Lattice constant c: calculated and measured

Cr2S3 (R-3). Calculations give 16.26 Å with PBEsol and 15.96 Å with LDA. Experiment gives 16.675 Å (rhombohedral) and 16.65 Å (rhombohedral).

Sc2O2S (P63/mmc). Calculations give 12.57 Å with r2SCAN and 12.46 Å with PBEsol. Experiment gives 12.519 Å.

hcp Gd. Calculations give 5.7 Å with PBEsol, 5.96 Å with PBE0 and 5.828 Å with PBE. Experiment gives 5.784 Å (hcp, 293 K, X-ray diffraction), 5.783 Å (hexagonal) and 5.781 Å (hcp, powder, 285 K, X-ray diffraction).

RhPb2 (I4/mcm). Calculations give 5.882 Å with r2SCAN, 5.914 Å with PBE and 5.816 Å with PBEsol. Experiment gives 5.865 Å (C16 type) and 5.831 Å (CuAl2 type, X-ray diffraction).

CuAlGeSe4 (I-4). Calculations give 10.65 Å with PBEsol. In the lab it is 10.682 Å (295 K, powder X-ray diffraction).

KPuCO5 (P63/mmc). Calculations give 10.14 Å with PBEsol. Measurements give 9.83 Å (hexagonal, single crystal).

fresnoite-type K2V3O8. Calculations give 5.501 Å with PBE+U. In the lab it is 5.215 Å (fresnoite, 300 K).

K2Ca(CO3)2 (R-3m). Calculations give 18 Å with PBEsol, 18.57 Å with PBE and 18.44 Å with PBE0. Experiment gives 18.12 Å (bütschliite) and 18.156 Å (bütschliite).

Ce2Pd2Pb (P4/mbm). Calculations give 3.741 Å with r2SCAN. Experiment gives 3.867 Å (diffraction).

TbPdIn (P-62m). Calculations give 3.816 Å with PBEsol. Experiment gives 3.843 Å (Fe2P type).

6H-PbI2. Calculations give 21.28 Å with r2SCAN+D3(BJ), 20.99 Å with PBE+D3(BJ) and 21.19 Å with r2SCAN+rVV10. Measurements give 20.937 Å (diffraction).

GdInO3 (P63cm). Calculations give 12.45 Å with PBE+U and 12.29 Å with PBEsol. Measurements give 12.334 Å (273 K, diffraction).